Computed values

compound; symmetry; system; method; E_vac − E_CBM [eV]; measured
ClCuTe2; P21/c; 2D slab, thickness 1 layer; DFT-LDA; 4.42; -
BaCeF2O2; R3m; (11-20) slab, 4.1 Å slab; PBE+U; 2.56; -
B2 KCl; Pm-3m; (110) surface, 8.1 Å film; HSE06@PBE; 1.17; KCl (Fm-3m): electron affinity = 0.6 eV (published photoelectric threshold minus luminescence-excitation gap)
titanium palladium silicide TiPdSi2; Pmc21; (010) slab, 4.8 Å slab; DFT-LDA; 4.61; -
diamond cubic Si; Fd-3m; (001) surface, 20.5 Å film, hydrogen-capped; HSE06@PBE; 3.69; -
wurtzite aluminum arsenide; P63mc; (11-20) slab, 16.0 Å slab; GGA-PBE; 3.81; AlAs (F-43m): electron affinity = 3.5 eV (300 K)
CSiSn2; P3m1; (11-20) slab, 7.8 Å slab; GGA-PBE; 4.24; -
ordered Ga0.5Al0.5P; P3m1; (11-20) slab, 3.9 Å slab; GGA-PBEsol; 3.71; -
indium fluoride; R-3c; (11-20) slab, 13.5 Å slab; r²SCAN+D4; 6.42; -
scandium indium oxide ScInO3; R-3; (0001) slab, 4.8 Å slab; GGA-PBEsol; 3.23; -
B2NP; -; (11-20)-oriented slab, thickness: approx. 7 Å, indexing: ordered cell, substitution: Sb for outermost P; DFT-LDA; 4.30; -
demicheleite-(I) (bismuth sulfoiodide); -; (010) slab, 8.3 Å slab; LAK; 3.81; BiSI (Pnma): electron affinity = 4.3 eV (film, nanostructure, UPS ionisation energy minus optical gap)